Simulation summary

Task: estimate the PBEsol on HSE06 bands + SOC result for magnesium germanium nitride (space group R-3m) (+0.8% axial strain in the [0001] direction).
Answer: electron mobility at 300 K (mean over directions) 404.8 cm²/(V s), electron mobility at 300 K (along the stress) 317.8 cm²/(V s), electron mobility at 300 K (across the stress, on average) 448.3 cm²/(V s), hole mobility at 300 K (mean over directions) 71.11 cm²/(V s), hole mobility at 300 K (along the stress) 17.74 cm²/(V s) and hole mobility at 300 K (across the stress, on average) 97.79 cm²/(V s)

Task: estimate the PBEsol on HSE06 bands + SOC result for silver aluminum disulfide (space group P3m1) (+1.5% axial strain in the [0001] direction).
Answer: electron mobility at 300 K (mean over directions) 67.38 cm²/(V s), electron mobility at 300 K (along the stress) 69.77 cm²/(V s) and electron mobility at 300 K (across the stress, on average) 66.19 cm²/(V s)

Task: estimate the PBEsol on HSE06 bands + SOC result for wurtzite GaN (space group P63mc) (-3% biaxial strain in the (0001) plane).
Answer: electron mobility at 300 K (mean over directions) 1476 cm²/(V s), electron mobility at 300 K (in the strained plane, on average) 1419 cm²/(V s), electron mobility at 300 K (normal to the strained plane) 1591 cm²/(V s), hole mobility at 300 K (mean over directions) 75.84 cm²/(V s), hole mobility at 300 K (in the strained plane, on average) 88.64 cm²/(V s) and hole mobility at 300 K (normal to the strained plane) 50.25 cm²/(V s)
Experimentally, unstrained GaN (wurtzite, P63mc) has an electron mobility of 0.1 m²/(V s) (300 K) and a hole mobility of 30 cm²/(V s).

Task: estimate the PBEsol on HSE06 bands + SOC result for MgZnSe2 (space group R-3m) (-3.6% uniaxial strain along [0001]).
Answer: electron mobility at 300 K (mean over directions) 173.7 cm²/(V s), electron mobility at 300 K (along the stress) 168.4 cm²/(V s), electron mobility at 300 K (across the stress, on average) 176.3 cm²/(V s), hole mobility at 300 K (mean over directions) 22.27 cm²/(V s), hole mobility at 300 K (along the stress) 51.21 cm²/(V s) and hole mobility at 300 K (across the stress, on average) 7.801 cm²/(V s)

Task: estimate the PBEsol on HSE06 bands + SOC result for zinc-blende gallium(III) antimonide.
Answer: electron mobility at 300 K (mean over directions) 35330 cm²/(V s), electron mobility at 300 K (in the strained plane, on average) 35330 cm²/(V s), electron mobility at 300 K (normal to the strained plane) 35330 cm²/(V s), hole mobility at 300 K (mean over directions) 933.6 cm²/(V s), hole mobility at 300 K (in the strained plane, on average) 933.6 cm²/(V s) and hole mobility at 300 K (normal to the strained plane) 933.6 cm²/(V s)
When it is measured, the electron mobility is 5000 cm²/(V s) (295 K) and the hole mobility is 880 cm²/(V s) (zincblende, 1e+17 carriers per cm³, 300 K).

Task: estimate the PBEsol on HSE06 bands + SOC result for Sc<sub>2</sub>GaN<sub>3</sub> (space group P-3m1).
Answer: electron mobility at 300 K (mean over directions) 382.9 cm²/(V s), electron mobility at 300 K (in the basal plane) 390.2 cm²/(V s), electron mobility at 300 K (along c) 368.2 cm²/(V s), hole mobility at 300 K (mean over directions) 199.8 cm²/(V s), hole mobility at 300 K (in the basal plane) 85.30 cm²/(V s) and hole mobility at 300 K (along c) 428.8 cm²/(V s)

Task: estimate the PBEsol on HSE06 bands + SOC result for Mg2ZnO3 (space group I4/mmm) (+1.5% biaxial strain in the (001) plane).
Answer: electron mobility at 300 K (mean over directions) 233.7 cm²/(V s), electron mobility at 300 K (in the strained plane, on average) 234.5 cm²/(V s) and electron mobility at 300 K (normal to the strained plane) 232.1 cm²/(V s)

Q: What does PBEsol on HSE06 bands + SOC give for zinc silicon nitride (space group P3m1) (biaxially strained by -2% in the (0001) plane)?
A: The electron mobility at 300 K (mean over directions) is 459.8 cm²/(V s), the electron mobility at 300 K (in the strained plane, on average) is 457.4 cm²/(V s), the electron mobility at 300 K (normal to the strained plane) is 464.7 cm²/(V s), the hole mobility at 300 K (mean over directions) is 28.21 cm²/(V s), the hole mobility at 300 K (in the strained plane, on average) is 37.06 cm²/(V s) and the hole mobility at 300 K (normal to the strained plane) is 10.51 cm²/(V s).

Task: estimate the PBEsol on HSE06 bands + SOC result for sphalerite zinc(II) selenide.
Answer: electron mobility at 300 K (mean over directions) 797.0 cm²/(V s), electron mobility at 300 K (along the stress) 797.0 cm²/(V s), electron mobility at 300 K (across the stress, on average) 797.0 cm²/(V s), hole mobility at 300 K (mean over directions) 77.33 cm²/(V s), hole mobility at 300 K (along the stress) 77.33 cm²/(V s) and hole mobility at 300 K (across the stress, on average) 77.33 cm²/(V s)
As measured, it has an electron mobility of 540 cm²/(V s) (300 K, drift mobility, purest material) and a hole mobility of 28 cm²/(V s) (zincblende, 300 K, intrinsic).

Task: estimate the PBEsol on HSE06 bands + SOC result for ordered Mg<sub>0.5</sub>Zn<sub>0.5</sub>O (space group R3m) (+2.25% axial strain in the [11-20] direction).
Answer: electron mobility at 300 K (mean over directions) 203.9 cm²/(V s), electron mobility at 300 K (along the stress) 215.8 cm²/(V s) and electron mobility at 300 K (across the stress, on average) 197.9 cm²/(V s)

Task: estimate the PBEsol on HSE06 bands + SOC result for rutile germanium oxide (space group P4<sub>2</sub>/mnm).
Answer: electron mobility at 300 K (mean over directions) 397.7 cm²/(V s), electron mobility at 300 K (in the basal plane) 350.1 cm²/(V s) and electron mobility at 300 K (along c) 493.0 cm²/(V s)

Q: What does PBEsol on HSE06 bands + SOC give for GaBP<sub>2</sub> (space group P-4m2) (biaxially strained by -0.5% in the (001) plane)?
A: The electron mobility at 300 K (mean over directions) is 1216 cm²/(V s), the electron mobility at 300 K (normal to the strained plane) is 1834 cm²/(V s), the hole mobility at 300 K (mean over directions) is 644.0 cm²/(V s) and the hole mobility at 300 K (in the strained plane, on average) is 596.3 cm²/(V s).